DFT results

| Crystal | Symmetry | System | lab value | Theory | Remark | Result |
|---|---|---|---|---|---|---|
| Ga$_{3}$N$_{2}$Sb | P3m1 | - | - | DFT-PBEsol | doubtful | DOS within ~0.4 eV of E$_{F}$ 0.214 states/eV per atom |
| Cd$_{4}$SSe$_{2}$Te | Pm | (001) biaxial strain, ε = +2% | - | DFT-PBEsol | doubtful: the gap is so narrow that the bands may be inverted | electron band mass 0.05 m0 |
| CrMo$_{3}$N$_{2}$ | C2/m | - | - | DFT (LDA) | - | formation energy -0.57 eV/atom |
| CdHgS2 | P3m1 | - | - | Stillinger-Weber (force field) | - | minimum optical phonon frequency ω$_{min}$ at the Γ point (imaginary modes negative) 74.46 cm^-1 |
| GeSi3 | P3m1 | +3% biaxial strain in the (0001) plane, other dimensions held | Si0.75Ge0.25 (diamond-type random alloy, Fd-3m): highest zone-centre phonon = 502 cm⁻¹ (film, 300 K, Raman scattering) | Tersoff (force field) | without LO-TO splitting | highest optical phonon frequency at Γ 483 cm^-1 |
| CoNiCuAl3 | Cmcm | - | - | DFT-PBEsol | - | mean atomic volume 12.2 Å³ per atom |
| CdZnTe2 | P3m1 | - | - | Stillinger-Weber (force field) | - | Hill shear modulus 20.41 GPa; Hill-averaged Young's modulus 53.70 GPa; c$_{11}$ 83.27 GPa; c$_{12}$ 37.09 GPa; c$_{13}$ 30.84 GPa; c$_{33}$ 73.93 GPa |
| Zn3HgS4 | P3m1 | - | - | DFT-PBE | doubtful: it includes the strain energy of another functional's geometry | formation energy -0.63 eV/atom |
| Sc$_{3}$In$_{2}$AlN$_{6}$ | P3m1 | - | - | AM05 | doubtful: it includes the strain energy of another functional's geometry | formation energy -1.18 eV/atom |
| epsilon-InSe | - | (0001) biaxial strain, ε = -2% | - | PET-OMAD-S+D3(BJ) (machine-learned potential) | - | mean atomic volume 26.6 Å³ per atom |
| SnGeS$_{2}$ | P4mm | - | - | SCAN | - | orientationally averaged effective hole mass (harmonic average) 0.312 m0 |
| CdSn$_{2}$ZnO$_{4}$ | Pmm2 | at 9 GPa | - | DFT (r2SCAN) | - | DOS within ~0.2 eV of E$_{F}$ 0.100 states/eV per atom |
| PbSi | I-4m2 | - | - | DFT (LDA) | - | DOS within ~0.2 eV of E$_{F}$ 0.497 states/eV per atom; mean magnitude of the group velocity on the Fermi surface 11.54 10⁵ m/s |
| AgIn | P4/mmm | - | - | DFT (LDA) | - | DOS within ~0.2 eV of E$_{F}$ 0.332 states/eV per atom; mean magnitude of the group velocity on the Fermi surface 11.86 10⁵ m/s |
| TaNbC2 | P-6 | +1.5% uniaxial strain along [0001] | - | DFT-PBE | - | DOS within ~0.4 eV of E$_{F}$ 0.556 states/eV per atom; strain energy E$_{s}$ 2.426 meV atom⁻¹; uniaxial tensile stress (negative in compression) 5.113 GPa |
| TiNbN$_{2}$ | P4/mmm | - | - | rev-vdW-DF2 | - | mean atomic volume 10.2 Å³ per atom |